Calculated properties

Task: estimate the HISS result for CuSiP2 (P-4m2).
Answer: calculated energy band gap 0.0 eV

Q: What does GGA-PBEsol give for RbCdClBr2 (P2_1/m) ((001) in-plane biaxial strain of +1.5%)?
A: The volume is 32 Å3/atom.

Task: estimate the MACE-MPA-0 (machine-learned potential) result for CuHg2TlTe4 (Cm).
Answer: G_Hill 12.64 GPa, modulus of elasticity (Hill average) 33.82 GPa, Poisson's ratio from the Hill-averaged bulk and shear moduli 0.338, longitudinal sound velocity vl (polycrystalline) 2.702 km/s, transverse elastic wave velocity in the polycrystal 1.337 km/s and θD^el 137.1 K

Q: What does GGA-PBEsol give for TaTi2SiC4 (P3m1)?
A: The near-Fermi-level density of states (DOS, window half-width ≈ 0.2 eV) is 0.347 states/eV per atom, the G_Hill is 65.95 GPa, the modulus of elasticity (Hill average) is 177.1 GPa, the elastic modulus C11 is 300.1 GPa, the elastic modulus C12 is 140.8 GPa and the elastic modulus C13 is 145.1 GPa.

Q: What does r²SCAN give for AcInSe2 (P2_1/m)?
A: The density is 7.147 g/cm^3, the average nearest-neighbor distance is 2.913 Å, the cell parameter a is 6.246 Å, the unit cell dimension b is 4.621 Å, the length of lattice vector c is 8.561 Å and the β (conventional cell) is 110.0 degrees.

Task: estimate the r²SCAN result for Zn2Al (Cmcm).
Answer: near-Fermi-level density of states (DOS, window half-width ≈ 0.4 eV) 0.252 states/eV per atom and maximum phonon frequency at Γ (simulation cell) 343.7 cm^-1

Task: estimate the r²SCAN result for Cs2ThBr6 (P-3m1).
Answer: volume 40 Å3/atom

Task: estimate the r²SCAN result for Ti4V2CN5 (P3m1).
Answer: bulk resistivity at room temperature 98 uOhm cm

Task: estimate the HSE06 result for HgMn3S2Te2 (R3m) (remark: not the ground state).
Answer: volume 28 Å3/atom

Task: estimate the r²SCAN result for Mg3ZnS2SeTe (Pm).
Answer: density 3.380 g/cm^3, average nearest-neighbor distance 2.455 Å, cell parameter a 6.694 Å, unit cell dimension b 4.178 Å, length of lattice vector c 7.183 Å and β (conventional cell) 90.52 degrees

Task: estimate the r²SCAN result for BeHg3TeS3 (R3m) (remark: without LO-TO splitting).
Answer: maximum zone-center phonon frequency (no LO-TO splitting) 507 cm^-1

Task: estimate the HSE06 result for Zr4PdPt3Ge4 (P-43m).
Answer: softest optical mode frequency at q = 0 (negative if unstable) 105.2 cm^-1

Q: What does r²SCAN give for GaSc2Al2N5 (C2)?
A: The E_f is -1.4 eV per atom.

Q: What does r²SCAN give for IrRh2Pt (I4/mmm)?
A: The volume is 14 Å3/atom.

Q: What does HSEsol+SOC give for In3GaAs4 (I-42m) (at the lattice parameters of In3GaSb4)?
A: The calculated energy band gap is 0.0 eV.
In experiments on unstrained In0.75Ga0.25As (alloy, F-43m), the band gap is 0.57 eV (12 K, band-to-band photoluminescence peak).

Task: estimate the r²SCAN result for CaNi3B (P4mm).
Answer: density 6.065 g/cm^3, average nearest-neighbor distance 2.173 Å, cell parameter a 3.764 Å, length of lattice vector c 4.385 Å and average Ni-site bond length (first coordination sphere) 2.032 Å